When NiAgPd$_{2}$Au$_{2}$ intermetallic (P3m1) is calculated with DFT (LDA) (remark: doubtful), the spin polarisation near the Fermi level is -30.22 %.

We ran DFT (PBEsol) on Co$_{3}$Pt$_{2}$ intermetallic (P$\bar{3}$m1) (under biaxial strain of +1.5% in the (0001) plane) and found that its spin polarisation near the Fermi level is -38.36 % and its mean in-plane stress, positive in tension is 7.111 GPa.

We ran hybrid DFT (HSE06) on Fe6In2N (Fm-3m) and found that its spin polarisation near the Fermi level is 2.49 % and its largest spin moment on one atom is 2.843 μB.

We ran rVV10 on cerium iridium aluminum silicide (CeIrAl$_{4}$Si$_{2}$) (P4/mmm) and found that its spin polarisation near the Fermi level is 54.67 % and its largest spin moment on one atom is 0.473 μB. In experiments on it, the ordered moment is 1.41 μB (for Ce, at 3.2 K, by neutron diffraction, on a powder).

We ran DFT (PBEsol) on Co3Ir4 (I4/mmm) and found that its spin polarisation near the Fermi level is -12.68 % and its largest spin moment on one atom is 1.482 μB.

We ran hybrid DFT (HSE06) on MgCu2-type PuAl$_{2}$ (remark: not the ground state) and found that its spin polarisation near the Fermi level is 56.91 % and its largest spin moment on one atom is 5.267 μB.

When Pt$_{3}$Co$_{4}$Ni intermetallic (Pm) is calculated with DFT (PBEsol), the spin polarisation near the Fermi level is -66.55 % and the largest spin moment on one atom is 1.923 μB.

We ran DFT (r2SCAN) on Ca$_{2}$CoPO$_{6}$ (Fm$\bar{3}$m) and found that its spin polarisation near the Fermi level is -100 % and its largest spin moment on one atom is 2.974 μB.

When Gd$_{3}$S$_{2}$F$_{4}$ (I4/mmm) is calculated with DFT (r2SCAN), the spin polarisation near the Fermi level is -91.94 % and the largest spin moment on one atom is 6.690 μB.

We ran WC on MnRhAsO (Pmmn) (spins parallel) (remark: doubtful) and found that its spin polarisation near the Fermi level is -13.52 %.

When K3NiO2 (P42/mnm) is calculated with MGGAC, the spin polarisation near the Fermi level is -100 % and the largest spin moment on one atom is 0.797 μB.

We ran DFT (PBEsol) on barium vanadium oxide (BaV$_{3}$O$_{8}$) (C2/m) and found that its spin polarisation near the Fermi level is 77.54 % and its largest spin moment on one atom is 0.805 μB.

When Fe3Ni (P63/mmc) (at 8 GPa) is calculated with DFT (PBEsol), the spin polarisation near the Fermi level is 57.25 % and the largest spin moment on one atom is 0.878 μB.

We ran DFT (PBEsol) on FeCo$_{4}$In$_{5}$ intermetallic (P4/mmm) (remark: doubtful) and found that its spin polarisation near the Fermi level is -12.38 %.

We ran DFT (PBEsol) on Ti$_{3}$Co$_{2}$Cu$_{2}$ intermetallic (I4/mmm) (P = 3 GPa) and found that its spin polarisation near the Fermi level is -28.44 % and its largest spin moment on one atom is 0.407 μB.

We ran OFR2 on V$_{2}$Pt$_{2}$Se$_{5}$Te$_{3}$ (P3m1) and found that its spin polarisation near the Fermi level is 64.45 % and its largest spin moment on one atom is 1.611 μB.

We ran DFT (PBEsol) on CuCr2S4 (P2/m) (remark: doubtful: differences from other cells or methods may come from unequal k-meshes, smearings or other settings) and found that its spin polarisation near the Fermi level is 84.73 %.

When Fe$_{3}$Au$_{8}$ intermetallic (C2/m) (FM) is calculated with r²SCAN+rVV10, the spin polarisation near the Fermi level is -50.40 % and the largest spin moment on one atom is 3.411 μB.

We ran DFT (r2SCAN) on YCoF6 (R-3) and found that its spin polarisation near the Fermi level is -100 % and its largest spin moment on one atom is 3.255 μB.

We ran TM on SmAgPb (P63mc) and found that its spin polarisation near the Fermi level is 81.84 % and its largest spin moment on one atom is 5.368 μB.

When strontium ruthenium oxide (Sr$_{3}$RuO$_{6}$) (R$\bar{3}$) is calculated with DFT (PBEsol), the spin polarisation near the Fermi level is 80.12 % and the largest spin moment on one atom is 1.320 μB.

We ran hybrid DFT (HSE06) on orthorhombic ErRu2GaC (Cmcm) and found that its spin polarisation near the Fermi level is -9.98 % and its largest spin moment on one atom is 3.024 μB.

We ran DFT (PBEsol) on NiPt4Ag3 (P3m1) and found that its spin polarisation near the Fermi level is -22.87 %.

When ZrVS$_{2}$Se$_{2}$ (P$\bar{3}$m1) is calculated with rev-vdW-DF2, the spin polarisation near the Fermi level is 52.25 % and the largest spin moment on one atom is 1.093 μB.

When yttrium cobalt aluminum boride (Y$_{2}$Co$_{6}$Al$_{3}$B) (P$\bar{6}$m2) is calculated with DFT (PBEsol) (remark: doubtful), the spin polarisation near the Fermi level is -18.19 % and the largest spin moment on one atom is 0.204 μB.

When MnZnCd$_{2}$In$_{3}$ intermetallic (C2/m) is calculated with DFT (r2SCAN), the spin polarisation near the Fermi level is -10.37 % and the largest spin moment on one atom is 4.111 μB.

When hafnium vanadium sulfide (Hf$_{2}$VS$_{6}$) (R$\bar{3}$) (P = 2 GPa) is calculated with LDA (VWN), the spin polarisation near the Fermi level is 90.34 % and the largest spin moment on one atom is 0.932 μB.

We ran DFT (PBEsol) on strontium copper oxide (SrCu$_{3}$O$_{4}$) (P4/mmm) (remark: doubtful) and found that its spin polarisation near the Fermi level is 28.22 %.

We ran DFT (PBEsol) on Ni2Cu4Al (R3m) (-0.8% biaxial strain in the (0001) plane) (remark: doubtful) and found that its spin polarisation near the Fermi level is -21.74 %.

When HfFePd$_{6}$ intermetallic (P4/mmm) (at the lattice parameters of HfTiPd$_{6}$) is calculated with hybrid DFT (HSE06), the spin polarisation near the Fermi level is -6.00 % and the largest spin moment on one atom is 3.921 μB.

When CePdIn$_{2}$ intermetallic (Cmcm) is calculated with DFT (PBEsol), the spin polarisation near the Fermi level is 73.78 % and the largest spin moment on one atom is 0.527 μB.

When VPt$_{3}$Se$_{6}$Te$_{2}$ (P3m1) (uniaxial strain ε = +1% along [11$\bar{2}$0]) is calculated with DFT (LDA), the spin polarisation near the Fermi level is 47.40 % and the largest spin moment on one atom is 1.538 μB.